Computed values

With r²SCAN, we obtain for Ti$_3$Ni$_5$ in Im$\bar{3}$m (remark: doubtful: it includes the strain energy of another functional's geometry) a formation energy from the elements of -0.27 eV/atom. With PBE+D3(BJ), we obtain for ordered NbS$_{0.5}$Se$_{0.5}$Te in P3m1 a formation energy from the elements of -0.71 eV/atom. Calculations on ordered LiTa$_{0.5}$Nb$_{0.5}$PCl in P$\bar{6}$m2 with PBEsol yield a formation energy from the elements of -0.67 eV/atom. With r2SCAN+D4, we obtain for CuInS2 in P63/mmc a formation energy from the elements of -0.57 eV/atom. Experiment gives CuInS2 (I-42d) a formation enthalpy of -222 kJ/mol (give or take 0.034, from 902 to 1,110 K, by Knudsen-cell mass spectrometry). Calculations on RuAg in R$\bar{3}$m with PBEsol (remark: doubtful) yield a formation energy from the elements of 0.57 eV/atom. With SevenNet-0+D3(BJ) (machine-learned potential), we obtain for potassium metaantimonate in R$\bar{3}$ a formation energy from the elements of -1.77 eV/atom. Calculations on Mn$_2$FeCuSb$_2$ in R3m with PET-OMat-S (machine-learned potential) yield a formation energy from the elements of 0.05 eV/atom. Calculations on Zn3PbO4 in R3m with rev-vdW-DF2 yield a formation energy from the elements of -1.41 eV/atom. Calculations on ScP2S4Cl in P4/mmm with LDA (remark: doubtful: it includes the strain energy of another functional's geometry) yield a formation energy from the elements of -0.65 eV/atom. With PBEsol, we obtain for TaNb2P3 in Immm a formation energy from the elements of -0.64 eV/atom. With PET-MAD-S 1.6 (machine-learned potential), we obtain for Nb$_5$CN$_4$ in R$\bar{3}$m a formation energy from the elements of -1.06 eV/atom. With PBEsol, we obtain for Ru$_3$Ir in Pmm2 a formation energy from the elements of -0.05 eV/atom.